Calculated properties

ordered Ga0.25Al0.75N in Pm, No. 6 by DD-r2SCANH with spin-orbit coupling -> calculated energy band gap 5.8 eV [lab value: Ga0.25Al0.75N (alloy, P63mc): band gap 5.2 eV (film, doped, 295 K, photoluminescence)]
Sc4AsTe3 in P63/mmc, No. 194 by r2SCAN+rVV10 -> rigidity modulus 46 GPa, Young's modulus 114 GPa
Ti2Ni2In in P42/mnm by r2SCAN -> formation energy from the elements -0.4 eV per atom
Zr6FeSn2 in P-62m by r2SCAN -> magnetization M 0.0 Bohr magnetons per atom
V2MoO8 in Cmm2 by r2SCAN+rVV10 -> magnetization M 0.0 Bohr magnetons per atom
Ba2SnSi2O8 in P4bm, No. 100 by r2SCAN+U -> calculated energy band gap 3.6 eV
Ag4SiO4 in P42/n by PBEsol -> formation energy from the elements -1.0 eV per atom
Sc2Ni2Sn in P4/mbm, No. 127 by r2SCAN with the coupling to phonons -> Sommerfeld constant γ from r2SCAN 12.17 mJ/(mol K²)
PbTa3S6 in P63/mcm by r2SCAN+rVV10 -> average volume per atom 21 Å^3/atom
BaLaCuTe3 in Pnma, No. 62 by r2SCAN -> theoretical density 5.88 g/cm^3, decomposition energy (negative if stable) -17 meV/atom, cohesion energy 4.32 eV per atom
LiMgPdSn-type VFeCoAl by r2SCAN+DMFT at 600 K with a fixed double counting, paramagnetic, with an assumed rate for phonons -> DMFT resistivity at 600 K 143 μΩ cm
Zr2NbC2 in C2/m by isotropic Eliashberg theory in r2SCAN -> Tc from the isotropic Eliashberg equations using r2SCAN with any SOC correction applied 0.6 K